DFT results

[DFT-PBE] MoPAs (Cm): volume = 16.1 Å³ per atom
[DFT-r2SCAN] perovskite KMgF3 (Pm-3m), +2% biaxial strain in the (001) plane: theoretical Eg^dir = 8.348 eV
[PW91+SOC] zirconium disulfide, sheet, on the lattice of TaS2: D(E) averaged from about 0.2 eV below to about 0.2 eV above EF = 0.186 states/eV per atom
[DFT-HSE06] CdZnP4 (F222), on the lattice of CdZnAs4: theoretical E_gap = 0.99 eV
[DFT-PBEsol] D03 triiron silicide: magnetic moment = 1.19 μB per atom; vs experiment: saturation moment per atom 1.2 μB (saturation magnetization)
[PET-OMat-S (machine-learned potential)] NaCrNbS4 (P2/m): volume = 20.9 Å³ per atom
[bond-order (force field)] CdZn7Te8 (R3m): shear modulus (VRH average) = 19.97 GPa, modulus of elasticity (Hill average) = 53.26 GPa, elastic stiffness coefficient c11 = 79.77 GPa, elastic stiffness coefficient c12 = 40.15 GPa, elastic stiffness coefficient c13 = 37.62 GPa, elastic stiffness coefficient c33 = 90.28 GPa
[PET-OMat-S (machine-learned potential)] Ni2NBr (P3m1) (remark: without LO-TO splitting): highest optical phonon frequency at Γ = 678 1/cm
[PW91] PtNi3Cu2Al4 (P3m1), +0.5% biaxial strain in the (10-10) plane: volume = 14.2 Å³ per atom
[MACE-MPA-0+D3(BJ) (machine-learned potential)] Al6P4SbAs (Cm): ΔEf = -0.46 eV/atom
[DFT-PBEsol] NbMo3 (Pm-3m): volume = 16.2 Å³ per atom
[DFT (LDA)] In2O (Pn-3m), at 2 GPa: D(E) averaged from about 0.2 eV below to about 0.2 eV above EF = 0.499 states/eV per atom
[PET-OMat-S (machine-learned potential)] La2PtZn (P4/mmm): lowest zone-centre optic mode frequency (negative when imaginary) = 52.73 1/cm
[DFT-r2SCAN] tantalum pentoxide (Pmmn), on the lattice of V2O5: orientationally averaged effective hole mass (harmonic average) = 1.833 mₑ
[DFT-r2SCAN] HfTiIr2Si4 (Pm), -3% uniaxial strain along [010], other dimensions held: D(E) averaged from about 0.2 eV below to about 0.2 eV above EF = 0.496 states/eV per atom, strain energy per atom = 10.02 meV/atom, σ_uniaxial (tensile > 0) = -7.444 GPa
[DFT-PBEsol] Pb2SnTiO6 (Amm2): ΔEf = -1.91 eV/atom